Computed values

| crystal | symmetry | case | theory | remark | result | lab value |
|---|---|---|---|---|---|---|
| Sn2SSe3 | Cm | sheet, 3 layers | PBE+D3(BJ) | - | cleavage energy 0.36 J/m2 | - |
| ordered FePS1.5Se1.5 | #8 | free-standing 2D crystal, 1 layer | rVV10 | - | mean distance to the nearest neighbour 2.205 Å; height between the outermost atoms 3.409 Å; lattice constant a 6.139 Å; lattice constant b 10.61 Å | - |
| Ga3Te2Se | C2/m | - | MS2 | - | calculated smallest direct gap 0.994 eV | Ga3Te2Se (alloy, C2/m): band gap 1.78 eV (nanostructure, room-temperature photoluminescence) |
| HfZr3Ti2N6 | #164 | neutral vacancy on the Ti sublattice, 48-atom cell, from the pure elements | RPBE | doubtful: it includes the strain energy of another functional's geometry | formation energy 3.09 eV | - |
| ordered Ta0.5Nb0.5P | #44 | (100) facet, 6.6 Å film | PBEsol | - | surface energy 2.95 J/m2 | - |
| ZrTi3O8 | Cm | neutral Ti vacancy (site 3 of 3), 36-atom cell | PW91 | - | net spin moment of the cell 4 μB; largest spin moment on one atom 0.400 μB | - |
| TaSnS2Se2 | #6 | - | r2SCAN+D3(BJ)-ATM+SOC | - | calculated band gap 0.00 eV | - |
| CoPd | #164 | - | r²SCAN | - | density of states within about 0.2 eV of the Fermi level 0.710 states/eV per atom; mean Fermi velocity 4.256 10⁵ m/s; spin polarisation near the Fermi level -64.40 %; largest spin moment on one atom 1.996 μB | CoPd (alloy, Fm-3m): ordered moment 2 μB (for Co, neutron diffuse scattering) |
| BaSrZrTiO6 | Pmm2 | - | HSE06 | - | calculated band gap 3.91 eV | - |
| MgSc2Ga2 | P4/mbm | (100) surface, 3.6 Å film | PBEsol | - | mean distance to the nearest neighbour 2.770 Å; distance between the film's outermost nuclei 2.049 Å; shortest distance between two atoms 2.767 Å | - |
| MgTa2O6 | #31 | neutral vacancy on the Ta sublattice, 36-atom cell | PBEsol | - | net spin moment of the cell 5 μB; largest spin moment on one atom 0.850 μB | - |
| Ga2Sb2SeSTe4 | Imm2 | - | PBE | doubtful: it includes the strain energy of another functional's geometry | energy of mixing from GaSbSeTe2 and GaSbSTe2 in the Imm2 structure -7.360 meV/atom | - |
| Mo3VS8 | #187 | - | PBEsol | - | density of states within about 0.4 eV of the Fermi level 0.181 states/eV per atom; spin polarisation near the Fermi level -14.09 %; largest spin moment on one atom 0.505 μB | - |
| AuLi3 | Fm-3m | Pt substituting for Au, 1 in 8 | PW91 | - | substitution energy -0.13 eV | - |
| ordered Mg0.5Zn0.5O | #123 | neutral vacancy on the Zn sublattice, 32-atom cell | HSE06 | - | calculated widest gap near the Fermi level 3.048 eV; calculated gap between filled and empty levels 0.000 eV; largest spin moment on one atom 0.180 μB | Mg0.5Zn0.5O (alloy): band gap 4.5 eV (film, metastable solid solution) |
| AgLiS | Cmcm | (100) surface, 4.5 Å film | LDA | - | mean distance to the nearest neighbour 2.328 Å; distance between the film's outermost nuclei 2.746 Å; shortest distance between two atoms 2.316 Å | - |
| ordered Sn0.125Ge0.875 | #38 | neutral vacancy on the Ge sublattice (site 5 of 5), 32-atom cell | PBE | - | density of states within about 0.4 eV of the Fermi level 0.208 states/eV per atom | - |
| ordered CaSi1.25Ge0.75 | #160 | - | PET-OMat-S (machine-learned potential) | - | shear modulus (Hill average) 41.64 GPa; Young's modulus (Hill average) 99.48 GPa; highest zone-centre vibration of the computed cell 370.1 cm⁻¹; energy of mixing from CaSi2 and CaGe2 in the R-3m structure 11.36 meV/atom; Poisson's ratio (Hill average) 0.195; longitudinal speed of sound in a polycrystal 5.968 km/s | - |
| CoNi | #123 | (110) facet, 6.9 Å film | LDA (VWN) | doubtful: it includes the strain energy of another functional's geometry | surface energy 3.06 J/m2 | - |
| ordered Cd0.5Hg0.5S0.5Se0.5 | #160 | - | LDA | - | volume 25.9 Å³/atom | - |
| AsPI6 | #146 | - | LDA (VWN) | - | electron effective mass 0.43 m_e | - |
| Ru2NiAl3 | #65 | (010) facet, 18.5 Å film | PBEsol | - | density of states within about 0.2 eV of the Fermi level 0.362 states/eV per atom | - |
| CoNiGeSi | #4 | (100) facet, 4.6 Å film | WC | - | work function 4.68 eV | - |
| NiB | #63 | Cu at the Ni position, 12.5% Cu | PBE | - | lattice constant a 2.974 Å; lattice constant b 7.393 Å; lattice constant c 2.986 Å; mean distance from the doped site to its 7 nearest neighbours 2.216 Å; change in volume per atom 1.424 % | - |